First-principles data

Zn₂Be₃O₅ [R3m] by MACE-MPA-0+D3(BJ) (machine-learned potential) -> lowest zone-center optical phonon frequency (negative if imaginary) 52.02 cm-1
CdI2-type SiS₂ by optB88-vdW -> volume 18.8 Å³ per atom [lab value: SiS2 (I-42d): volume 21.34 Å³/atom (diffraction)]
Mo₂Zr₂CN₃ [Cmmm], at the lattice parameters of Zr₂Nb₂CN₃ by HSE06 -> D(E) averaged from about 0.2 eV below to about 0.2 eV above E_F 0.437 states/eV per atom
AlYC [Cmcm] by HSE06 -> lowest zone-center optical phonon frequency (negative if imaginary) 161.6 cm-1
In₂AgLiSeS₃ [P1] by PBEsol (remark: doubtful) -> static k value 9.7
VZn3 [P63/mmc] by LDA (remark: doubtful: it includes the strain energy of another functional's geometry) -> heat of formation 0.03 eV per atom
Hf2PdSi2 [Immm], at 1.5 GPa by PET-OMat-S (machine-learned potential) (remark: without LO-TO splitting) -> highest optical phonon frequency at Γ 442 cm-1
Ge₂SnS₂Se [P3m1] by HSEsol (remark: doubtful) -> directional harmonic mean hole mass ⟨1/m_h*⟩⁻¹ 0.207 m_e
α-HfNBr by PET-OMAD-S+D3(BJ) (machine-learned potential) -> volume 19.7 Å³ per atom [lab value: volume 21.12 Å³/atom (diffraction)]
Cu₉Au₂Pt [P-3m1] by r2SCAN -> volume 12.8 Å³ per atom
WMgSe₄ [C2/c] by rVV10 -> heat of formation -0.43 eV per atom
Cu₂CdMg₃ [P4/mmm] by PET-OMAD-S (machine-learned potential) -> elastic stiffness constant C44 52.00 GPa, Poisson's ratio from the Hill-averaged bulk and shear moduli 0.292
Pt3Ag [P-6m2] by WC -> volume 15.5 Å³ per atom [lab value: Pt3Ag (Pm-3m): volume 14.83 Å³/atom (diffraction)]
IrCa₂B [R3m] by rSCAN -> volume 22.6 Å³ per atom
Pt₃GeSe₄Te₄ [Cm] by r²SCAN+rVV10 (remark: doubtful: the cell and its end members may not have kept one structure) -> E_mix (ref. PtSeTe and GeSeTe, both P21/m) -11.50 meV per atom
Ni₃Zn₂As [R-3m] by optB88-vdW (remark: doubtful: the average over energy may be far from the value at the Fermi level itself, and can even change the other way) -> D(E) averaged from about 0.2 eV below to about 0.2 eV above E_F 0.606 states/eV per atom